Simulation summary

At the DFT-PBEsol level, Sr2ZrIrO6 [C2/m] (at 6 GPa) shows a volume per atom of 12.5 Å³ per atom. According to WC, zinc telluride [P6_422, hexagonal] has a volume per atom of 25.8 Å³ per atom. In the lab, ZnTe (F-43m) shows a volume of 28.22 Å³/atom (diffraction). At the SevenNet-l3i5 (machine-learned potential) level, CdCo2In2MgNi2 [P-4m2, tetragonal] shows a volume per atom of 15.0 Å³ per atom. At the DFT-r2SCAN level, PbGe2Si5 [Pmm2] (+1.2% uniaxial strain along [001]) shows a volume per atom of 22.9 Å³ per atom.